Computed values

[r2SCAN] gallium(III) iodate (P6₃, hexagonal): calculated least direct gap with spin-orbit coupling = 3.94 eV [measured: band gap 3.94 eV (powder, optical measurement)]
[r2SCAN + spin-orbit coupling] SiH2ClF (Cmc21): valence spin splitting = 0.00 meV, conduction spin splitting = 0.00 meV
[r2SCAN] YRuAl (Pnma): reflectance (450 nm) = 64 %, reflectance (550 nm) = 59 %, reflectance (633 nm) = 58 %, reflectance (650 nm) = 58 %
[r2SCAN] BaBi2O5 (Cmcm): field gradient Vzz (Ba) = 16.6 ×10²¹ V/m², field gradient's asymmetry (Ba) = 0.60, quadrupole coupling size (Ba) = 94.5 MHz, highest NQR line (Ba) = 50.0 MHz, field gradient Vzz (Bi) = -27.6 ×10²¹ V/m², field gradient's asymmetry (Bi) = 0.20
[r2SCAN] CuNiZn₂ (Cmmm, orthorhombic): electrons per atom (filled shells, Ni 3d) = 9.1, band centre from the Fermi level (filled shells, Ni 3d) = -1.77 eV, electrons per atom (filled shells, Cu 3d) = 9.8, band centre from the Fermi level (filled shells, Cu 3d) = -3.52 eV, electrons per atom (filled shells, Zn 3d) = 10, band centre from the Fermi level (filled shells, Zn 3d) = -7.65 eV
[r2SCAN+U] F₃LiO₂V₂ (Cc, monoclinic): distance to the next valence band of its spin = 0.00 eV
[r2SCAN+rVV10] AuBr₂ClFr (I4/mmm, tetragonal): hole mass (in the ab plane) = 0.13 m_e, hole mass (along c) = 1.5 m_e
[r2SCAN+rVV10] Ca2Ge2Bi (P4/mbm): states at Fermi level with spin-orbit coupling = 0.21 per eV per atom